- Sn2Pb3SeTe4 (100) [I4/mmm, no. 139], 4.5 Å film: hybrid DFT (HSE06) theoretical smallest valence-to-conduction band gap at the same k-point 1.585 eV
- Ru6V5Si [Cmmm, no. 65]: DFT (PBEsol) enthalpy of formation -0.4 eV per atom
- TeO2 (tellurium dioxide) [Ima2, no. 46]: DFT (LDA) theoretical smallest valence-to-conduction band gap at the same k-point 2.954 eV [experiment: TeO2 (alpha-TeO2 (paratellurite), P41212): smallest direct gap 3.79 eV (powder, diffuse reflectance spectroscopy)]
- AlRh4La2Ge3 [P-4m2, no. 115], neutral germanium vacancy defect (Vac_Ge) (4-fold site), 30-atom cell: r2SCAN+SOC D(E) averaged from about 0.4 eV below to about 0.4 eV above EF 0.487 states/eV per atom
- GaPt4Ca2Si3 [C222, no. 21], indium incorporated on the silicon sublattice (In_Si) (5-fold site), 1 in 9: DFT (r2SCAN) D(E) averaged from about 0.4 eV below to about 0.4 eV above EF 0.413 states/eV per atom
- GaPd2Mn (100) [I4/mmm, no. 139], 7.9 Å film: DFT (r2SCAN) D(E) averaged from about 0.2 eV below to about 0.2 eV above EF 0.469 states/eV per atom, max. atomic spin moment ms 4.500 μB
- Ba2RhAgN [P4/mmm], Au substituting for Ag, 1 in 6: hybrid DFT (HSE06) substitutional energy -0.9 eV
- Sc3Te2Se2 [P-1, no. 2]: hybrid DFT (HSE06) D(E) averaged from about 0.4 eV below to about 0.4 eV above EF 0.277 states/eV per atom